{"formula": "Hf2Sn", "sg": "P63/mmc", "xc": "r2SCAN+rVV10", "E_f [eV/atom]": -0.36}
{"formula": "orthorhombic Ti3Ta2B6", "sg": "Cmmm", "case": "(131) surface", "xc": "r2SCAN meta-GGA", "electron work function [eV]": 4.26}
{"formula": "monoclinic Mg2SbN3", "sg": "C2/m", "case": "temperature: 600, bands: hse06, carriers: holes, doping: 19", "xc": "strained cells' stresses (r2SCAN)", "longitudinal modulus M passed to AMSET [GPa]": 351}
{"formula": "triclinic CsHg2Br4", "sg": "P-1", "case": "wavelength: 355, thickness: 2000, diameter: 80, bias: 5, gap: HSE06, bands: semilocal", "xc": "HSE06, with r2SCAN's spin-orbit correction", "theoretical energy gap of the photodiode's absorbing layer [eV]": 3.00}
{"formula": "rhombohedral ZrNbC2", "sg": "R-3m", "case": "spin-orbit: if heavy", "xc": "r2SCAN with the coupling to phonons", "r2SCAN electronic specific heat coefficient γ, including any spin-orbit correction [mJ/(mol K²)]": 4.67}
{"formula": "tetragonal FeGa", "sg": "P4/mmm", "case": "(110) surface", "xc": "r2SCAN meta-GGA", "electron work function [eV]": 4.50}
{"formula": "cubic ScTaOs2", "sg": "Fm-3m", "case": "(211) surface", "xc": "r2SCAN meta-GGA", "surface formation energy [J/m^2]": 3.18}
{"formula": "tetragonal Cu5Zn2Ge", "sg": "I4/mmm", "case": "(112) surface", "xc": "r2SCAN meta-GGA", "electron work function [eV]": 4.52}
{"formula": "tetragonal Sr3InSbO7", "sg": "I4mm", "xc": "HSE06 hybrid DFT", "theoretical band gap [eV]": 1.97}
{"formula": "Cs6GaSb3", "sg": "P21/m", "xc": "r2SCAN meta-GGA", "mean atomic volume [A^3/atom]": 45.2, "lab value": "volume 44.01 Å³/atom (diffraction)"}
{"formula": "chalcopyrite ZnSnP2", "sg": "I-42d", "case": "temperature: 900, bands: hse06, carriers: electrons, doping: 19", "xc": "AMSET without the carriers' screening of phonons (r2SCAN's bands fitted to HSE06's, with spin-orbit coupling)", "fraction of electron scattering due to polar phonons in the pure crystal at 900 K [%]": 81, "1/τ_POP (electrons, pure crystal, 900 K) [per ps]": 39.3, "AMSET n-type conductivity at 900 K for n = 10¹⁹ cm⁻³ [S/cm]": 163, "AMSET thermopower at n = 10¹⁹ cm⁻³ and T = 900 K [μV/K]": -356}
{"formula": "tetragonal Cu2MgSnTe4", "sg": "I-42m", "xc": "r2SCAN+rVV10", "E_f [eV/atom]": -0.36}
{"formula": "orthorhombic Zr2Ga3", "sg": "Fdd2", "xc": "r2SCAN+rVV10", "net magnetization [Bohr magnetons per atom]": 0.00}
{"formula": "α-BiB3O6", "sg": "C2", "xc": "r2SCAN meta-GGA", "low-frequency dielectric constant": 8.6, "lab value": "static permittivity 13.8 (α, single crystal, 298 K, component eps33, constant stress)"}
{"formula": "Sr3Pd2As3", "sg": "Cmcm", "xc": "r2SCAN meta-GGA", "density [g/cm3]": 5.90, "energy relative to competing phases [meV atom⁻¹]": 28, "crystal binding energy relative to isolated atoms [eV/atom]": 3.88, "total DOS at the Fermi energy [per eV per atom]": 0.27}
{"formula": "orthorhombic Al2GeS", "sg": "Pna2_1", "xc": "HSE06 hybrid DFT", "theoretical direct band gap [eV]": 2.25}
{"formula": "tetragonal Nd2Rh2Pd4B", "sg": "P4/mmm", "case": "(111) surface", "xc": "r2SCAN meta-GGA", "electron work function [eV]": 3.74}
{"formula": "NaBi3O4Cl2", "sg": "Amm2", "xc": "HSE06 hybrid DFT", "theoretical band gap [eV]": 3.49, "lab value": "NaBi3O4Cl2 (alloy, I4/mmm): band gap 3.04 eV (UV-vis diffuse reflectance)"}
{"formula": "orthorhombic Ti2AlSi3", "sg": "Amm2", "xc": "r2SCAN+rVV10", "E_p,mid/E_p,max of the three principal plasma energies": 0.72, "α_sol (flat surface) [%]": 47, "visible light transmittance of a film 10 nm thick [%]": 21, "localized surface plasmon resonance quality factor −ε_1/ε_2 at 633 nm": 0.00, "reflectance R at λ = 633 nm [%]": 51, "reflectance difference between polarizations at 633 nm [points]": 8}
{"formula": "trigonal SrZn2As2", "sg": "P-3m1", "xc": "r2SCAN meta-GGA", "shear elastic modulus [GPa]": 38, "Young's modulus [GPa]": 95}
{"formula": "Ti3Os2Zn", "sg": "P4/mmm", "xc": "Ziman's formula (on r2SCAN's electron-phonon coupling, with PBEsol's spin-orbit correction)", "phonon-limited TCR at room temperature [% per K]": 0.389}
{"formula": "cubic Sc3MoN4", "sg": "I-43m", "xc": "r2SCAN meta-GGA", "compression modulus [GPa]": 237}
{"formula": "trigonal CdZrN2", "sg": "P3m1", "xc": "r2SCAN meta-GGA", "density [g/cm3]": 6.92, "energy relative to competing phases [meV atom⁻¹]": 133, "crystal binding energy relative to isolated atoms [eV/atom]": 5.01}
{"formula": "Sr4Cd3Si5", "sg": "P63/mmc", "case": "spin-orbit: if heavy", "xc": "r2SCAN meta-GGA", "lowest principal value of ρ_e-ph at room temperature from r2SCAN with any correction for spin-orbit interaction [μΩ-cm]": 129.51, "ratio of worst-direction to best-direction resistivity in r2SCAN, after any SOC correction": 2.43, "electrical resistivity due to phonon scattering at 77 K in the Ziman approximation, using r2SCAN with any correction for spin-orbit interaction [μΩ-cm]": 30.47, "phonon-limited TCR at room temperature [% per K]": 0.355, "electron Drude lifetime τ_D at room temperature from r2SCAN, with spin–orbit correction if any [fs]": 7.2, "plasma frequency (r2SCAN, with any SOC correction) [eV]": 2.05}